Calculated properties

1. Al4HgAs4Se (R3m), using the HgGa4As4Se cell parameters: r²SCAN harmonic mean of the directional hole effective masses 0.327 m_e
2. MnS2 (P-3m1): LDA volume 14.9 Å³/atom; vs experiment: MnS2 (Pa-3): volume 18.76 Å³/atom (diffraction)
3. Au2Sb3 (P63/mmc): PBEsol (remark: without LO-TO splitting) highest Γ-point phonon frequency 129 cm-1
4. ZrCdF6 (Cmme): SevenNet-0+D3(BJ) (machine-learned potential) volume 13.0 Å³/atom
5. C2ZnN2Se2 (P21/c): rVV10 (remark: doubtful) harmonic mean of the directional hole effective masses 1.758 m_e
6. PtAgCu4Co2 (Pmm2): MACE-MPA-0 (machine-learned potential) volume 13.1 Å³/atom
7. NbTl3O4 (I-42m): HSE06 E_form -1.56 eV per atom
8. Pt5Si3 (Pbam): HSE06 volume 14.9 Å³/atom
9. MgHg3S4 (R3m), +1.6% biaxial strain in the (0001) plane: MACE-MPA-0+D3(BJ) (machine-learned potential) volume 25.6 Å³/atom
10. CuAgIr4 (Amm2), under uniaxial strain of -1.2% in the [010] direction: MACE-MPA-0 (machine-learned potential) volume 14.5 Å³/atom
11. AcCsSe2 (P63/mmc): r²SCAN electron effective mass m* 0.55 m_e
12. Al3In2PAs4 (Imm2): WC electron effective mass m* 0.08 m_e
13. InSe (C2/m), -1% biaxial strain parallel to (100): rVV10 (remark: doubtful: it relaxed to a cell whose proportions differ from the given one's by over 8%) calculated minimum direct energy gap 0.933 eV; vs experiment: unstrained InSe (rhombohedral, R3m): smallest direct gap 1.35 eV
14. ZnIrFe2 (Cmmm), UUD spin structure: r²SCAN (remark: doubtful: it relaxed to a cell whose proportions differ from the given one's by over 8%) near-Fermi-level density of states (DOS, window half-width ≈ 0.4 eV) 0.682 states/eV per atom, spin polarization near the Fermi level -16.19 %, maximum local spin moment 3.087 μB, ΔE vs. the FM-start solution 102.2 meV per Fe atom
15. Mo5Ti3 (P4/mmm): EAM (force field) volume 16.2 Å³/atom
16. InRu2Pa (Fm-3m), +0.8% biaxial strain parallel to (001): PBEsol softest optical mode frequency at q = 0 (negative if unstable) 95.16 cm-1
17. SnCaS2 (P4/mmm): r²SCAN bulk modulus B0 60 GPa
18. Pt2AgNiSi4 (Pm), +3% biaxial strain in the (001) plane, other dimensions held: r²SCAN mean nearest-neighbour (NN) spacing 2.408 angstrom, min. Ni–1NN distance 2.383 angstrom, longest Ni–neighbour distance in the first coordination sphere 3.028 angstrom
19. Na4CuBr5 (R3m): r²SCAN E_form -1.50 eV per atom
20. Mg3Y3RhAgAu (P-6): LAK near-Fermi-level density of states (DOS, window half-width ≈ 0.2 eV) 0.790 states/eV per atom
21. Sn3HfS6Se2 (P3m1), +1.5% biaxial strain parallel to (10-10): HSE06+D3 volume 24.8 Å³/atom
22. Sn3Mg (P4/mmm): LDA volume 24.3 Å³/atom
23. NaCl-type YC: SOGGA11 E_form -0.20 eV per atom
24. NiGe (F-43m): SCAN near-Fermi-level density of states (DOS, window half-width ≈ 0.2 eV) 0.506 states/eV per atom, average Fermi velocity 8.150 10⁵ m/s